DFT results

Q: What does GGA-PBE give for CsCdF3 (space group Pm-3m)?
A: The atomic volume is 19.1 Å³ per atom.

Task: estimate the r²SCAN+SOC result for marcasite-type FeSe2 (space group Pnnm).
Answer: atomic volume 16.5 Å³ per atom
Measurements on it find a volume of 16.58 Å³/atom (diffraction).

Task: estimate the GGA-PBE result for TaNbC2 (space group C2/m) (ordered, space group C2/m).
Answer: atomic volume 11.2 Å³ per atom

Q: What does GGA-PBEsol give for KLaRu2O6 (space group Amm2)?
A: The atomic volume is 12.0 Å³ per atom.

Q: What does MACE-MPA-0 (machine-learned potential) give for Ni4SiGe (space group P-6m2)?
A: The atomic volume is 11.4 Å³ per atom.

Task: estimate the AM05 result for Ta2NbMoP4 (space group P3m1) (+3% biaxial strain in the (0001) plane).
Answer: atomic volume 15.6 Å³ per atom

Task: estimate the GGA-PBE result for Pd2GeSi (space group P21).
Answer: atomic volume 15.7 Å³ per atom

Task: estimate the GGA-PBEsol result for CdI2-type RhTe2 ((0001)-plane biaxial strain: +2.4%).
Answer: atomic volume 23.9 Å³ per atom
Experimentally, unstrained RhTe2 (Pa-3) has a volume of 22.27 Å³/atom (diffraction).

Q: What does MACE-MPA-0 (machine-learned potential) give for ScCu3S3 (space group R-3)?
A: The atomic volume is 16.6 Å³ per atom.

Q: What does r2SCAN meta-GGA give for Mg4CdO5 (space group I4/m)?
A: The atomic volume is 10.2 Å³ per atom.

Q: What does PET-OMAD-S (machine-learned potential) give for BeZn4S5 (space group I-4m2)?
A: The atomic volume is 18.1 Å³ per atom.

Q: What does r2SCAN meta-GGA give for CaPb3 (space group Pm-3m)?
A: The atomic volume is 29.7 Å³ per atom.
In experiments on it, the volume is 29.25 Å³/atom (diffraction).

Q: What does Stillinger-Weber (force field) give for CdHgS2 (space group P3m1) ((0001)-plane biaxial strain: +0.75%)?
A: The atomic volume is 25.2 Å³ per atom.

Task: estimate the GGA-PBEsol result for IrNiGeSi (space group Pmc21) (uniaxial strain ε = -1% along [010]).
Answer: atomic volume 13.7 Å³ per atom

Task: estimate the PET-OMat-S (machine-learned potential) result for MgSnN2 (space group P3m1).
Answer: atomic volume 14.5 Å³ per atom

Task: estimate the r2SCAN meta-GGA result for ScAl3N4 (space group Pm-3m) (at 12 GPa).
Answer: atomic volume 8.8 Å³ per atom

Task: estimate the PBE+U result for Na4CrAuO5 (space group Cmcm).
Answer: atomic volume 13.7 Å³ per atom

Task: estimate the r2SCAN meta-GGA result for In2AlGaSb3As (space group Amm2).
Answer: atomic volume 30.3 Å³ per atom

Task: estimate the GGA-PBEsol result for tetragonal perovskite BaTiO3 (uniaxial strain ε = +1.2% along [110]).
Answer: atomic volume 12.9 Å³ per atom
Experimentally, unstrained BaTiO3 (P4mm) has a volume of 12.86 Å³/atom (diffraction).

Q: What does LAK give for PbSn4Se5 (space group I4/mmm)?
A: The atomic volume is 30.5 Å³ per atom.

Q: What does GGA-PBEsol give for Ta3PtSi4 (space group Pm) (-1% biaxial strain in the (001) plane)?
A: The atomic volume is 15.0 Å³ per atom.

Task: estimate the GGA-PBEsol result for hcp Ag (initially HCP).
Answer: atomic volume 16.7 Å³ per atom
Measurements on it find a volume of 17.81 Å³/atom (diffraction).

Q: What does PBE+U give for EuCo9Si2 (space group I41/amd)?
A: The atomic volume is 12.4 Å³ per atom.

Q: What does PBE+D3(BJ) give for PrBiTe2Cl2 (space group P4mm)?
A: The atomic volume is 27.3 Å³ per atom.

Q: What does GFN1-xTB (tight binding) give for Co3ZnSi5 (space group P3m1)?
A: The atomic volume is 14.0 Å³ per atom.

Q: What does GFN1-xTB (tight binding) give for Ga6P3As2Sb (space group Cm) ((010)-plane biaxial strain: +1%)?
A: The atomic volume is 24.2 Å³ per atom.

Q: What does Stillinger-Weber (force field) give for CdZnSSe (space group P3m1) (-1.2% uniaxial strain along [0001])?
A: The atomic volume is 23.7 Å³ per atom.

Task: estimate the r2SCAN meta-GGA result for ZrTiV2Co4Si4 (space group Pm) ((001)-plane biaxial strain: +1%).
Answer: atomic volume 12.9 Å³ per atom

Task: estimate the PET-OMAD-S (machine-learned potential) result for GaAl2 (space group C2/c).
Answer: atomic volume 16.5 Å³ per atom

Q: What does GGA-PBE give for TiNbGe2Si2 (space group F222) (-2% uniaxial strain along [010])?
A: The atomic volume is 15.2 Å³ per atom.

Q: What does r²SCAN+rVV10 give for SnS2 (space group P63/mmc)?
A: The atomic volume is 22.7 Å³ per atom.

Q: What does GGA-PBEsol give for Cs2AuAsI6 (space group P4/mmm) (P4/mmm ordered phase, 33% dissimilar pairs)?
A: The atomic volume is 37.9 Å³ per atom.